Computed values

With r2SCAN+rVV10, we obtain for actinium antimonide (AcSb) (Fm$\bar{3}$m) a volume per atom of 38.8 A^3/atom. With r²SCAN, we obtain for the Mn-Cu-Al compound Mn$_2$CuAl$_3$ (Cmmm) a volume per atom of 13.5 A^3/atom. With r2SCAN+rVV10, we obtain for the Pt-Ag-Bi compound PtAgBi$_2$ (P$\bar{3}$m1) a volume per atom of 24.1 A^3/atom. Calculations on vanadium selenide (V$_2$Se) (P4/nmm) with r2SCAN+rVV10 yield a volume per atom of 15.9 A^3/atom. Calculations on strontium gold fluoride (SrAu$_2$F$_8$) (I422) with r²SCAN yield a volume per atom of 16.5 A^3/atom. With r²SCAN, we obtain for D019 Fe$_3$Ga (P6$_3$/mmc) a volume per atom of 12.1 A^3/atom. As measured, Fe3Ga (Pm-3m) has a volume of 12.67 Å³/atom (diffraction). Calculations on normal spinel ZnFe$_2$O$_4$ with r2SCAN+rVV10 yield a volume per atom of 10.6 A^3/atom. In the lab, ZnFe2O4 (Fd-3m) shows a volume of 10.74 Å³/atom (diffraction). Calculations on the Pr-Ni-In compound Pr$_{12}$Ni$_6$In (Im$\bar{3}$) with r²SCAN yield a volume per atom of 27.4 A^3/atom. With GGA-PBEsol, we obtain for scandium zirconium nitride (ScZr$_3$N) (Pm$\bar{3}$m) a volume per atom of 18.4 A^3/atom. Calculations on the Y-Pd-Cd compound Y$_{11}$Pd$_4$Cd$_9$ (Cmmm) with r²SCAN yield a volume per atom of 24.3 A^3/atom. Calculations on PtSi29N40 (P1) with r2SCAN0 yield a volume per atom of 10.3 A^3/atom. Calculations on calcium vanadium oxide (Ca$_3$V$_2$O$_8$) (P$\bar{1}$) (spin-paired calculation) with r²SCAN yield a volume per atom of 12.6 A^3/atom. With r²SCAN, we obtain for K2O2 (Cmce) a volume per atom of 18.8 A^3/atom. Experimentally, it has a volume of 19.10 Å³/atom (diffraction). With r²SCAN, we obtain for silver rhodium sulfide (AgRhS$_2$) (P2$_1$/m) a volume per atom of 19.3 A^3/atom. Calculations on TlTeS (P2$_1$/c) with r2SCAN+rVV10 yield a volume per atom of 30.6 A^3/atom. Calculations on CuIn7Si4F24 (P-43m) with PBE0 yield a volume per atom of 17.0 A^3/atom. Calculations on Y3Si4 (Cmcm) with r²SCAN yield a volume per atom of 20.6 A^3/atom. With r²SCAN, we obtain for molybdenum nitride (MoN$_2$) (P$\bar{6}$m2) a volume per atom of 9.4 A^3/atom. With r2SCANh, we obtain for scheelite-type BaMoO$_4$ a volume per atom of 16.7 A^3/atom. Experimentally, BaMoO4 (I41/a) has a volume of 16.67 Å³/atom (298 K, diffraction). Calculations on Y$_2$C electride (spin-paired calculation) with r²SCAN yield a volume per atom of 23.2 A^3/atom. As measured, Y2C (R-3m) has a volume of 22.71 Å³/atom (diffraction). Calculations on barium calcium gallium fluoride (BaCaGaF$_7$) (P2/c) with r²SCAN yield a volume per atom of 13.9 A^3/atom. Calculations on Hf$_4$SiC$_2$ (Cmcm) with r²SCAN yield a volume per atom of 15.4 A^3/atom. With r²SCAN, we obtain for Al$_3$BC (P6$_3$cm) a volume per atom of 12.1 A^3/atom. Calculations on potassium magnesium arsenide (KMgAs) (P4/nmm) with r²SCAN yield a volume per atom of 26.8 A^3/atom. With r²SCAN, we obtain for titanium palladium silicide (TiPd$_5$Si) (P4/mmm) a volume per atom of 14.9 A^3/atom. Calculations on lithium magnesium chromium oxide (LiMg$_6$CrO$_8$) (P4/mmm) with HSE yield a volume per atom of 9.1 A^3/atom. Calculations on MnCN$_2$ (R$\bar{3}$m) with r2SCAN+rVV10 yield a volume per atom of 11.2 A^3/atom. Calculations on Cs$_3$(O$_2$)$_2$ (Fdd2) with r2SCAN+rVV10 yield a volume per atom of 23.5 A^3/atom. With r²SCAN, we obtain for CdGa4As4S (R3m) a volume per atom of 23.2 A^3/atom. With optB86b-vdW, we obtain for manganese zinc nitride (Mn$_7$ZnN$_2$) (P4/mmm) a volume per atom of 10.6 A^3/atom. With r2SCAN0, we obtain for Sc$_8$SbSi$_7$O$_{28}$ (Cm) a volume per atom of 11.6 A^3/atom. Calculations on calcium aluminum chromium oxide (Ca$_4$Al$_6$CrO$_{16}$) (I$\bar{4}$) with r²SCAN yield a volume per atom of 14.8 A^3/atom.